DFT results

hybrid DFT (HSE06) run on Cr2ZrS4 (C2/m), no spin finished: computed band gap = 0.00 eV
DFT (r2SCAN) run on Hf6PdSn (P3), on the lattice of Ti6PdSn finished: computed band gap = 0.00 eV
PBEsol+DMFT run on Pd2Ga3 (P63/mmc), on the lattice of Pd2Sn3 finished: computed band gap = 0.00 eV
hybrid DFT (HSE06) run on InAl₆P₇ (R3m), under uniaxial strain of +2% in the [112̄0] direction, other dimensions fixed finished: computed band gap = 1.72 eV
HSE06+D3(BJ) run on Cu3VO4 (P-3m1) finished: computed band gap = 2.21 eV [observed: Cu3VO4 (I-42m): optical gap = 1.17 eV (roughly, at an unstated temperature, by diffuse reflectance, on a powder)]
hybrid DFT (HSE06) run on monoclinic BaBiO₃ (C2/m), -3% uniaxial strain parallel to [001] finished: computed band gap = 0.82 eV
DFT (r2SCAN) run on UAuSb₂ (P4/nmm), (001) plane strained biaxially by +3% finished: computed band gap = 0.00 eV
hybrid DFT (HSE06) run on Sc₃Ta₂N₅O₂ (I4/mmm) finished: computed band gap = 0.74 eV
HSE06+D3 run on 2H-WS₂ (P6₃/mmc), under +2.4% shear between [11̄00] and [0001] finished: computed band gap = 1.68 eV [observed: unstrained WS2 (P63/mmc): band gap = 1.35 eV (indirect, bulk)]
r²SCAN+rVV10 run on scheelite-type CaMoO4 (I41/a) finished: computed band gap = 3.78 eV [observed: band gap = 4.5 eV (tetragonal scheelite, single crystal, optical absorption)]
SOGGA run on Na₄ZnAs₂ (R3̄m) finished: computed band gap = 0.50 eV
DFT (LDA) run on L12 LaSn3 (Pm-3m) finished: computed band gap = 0.00 eV [observed: band gap = 0 eV (a metal, no gap)]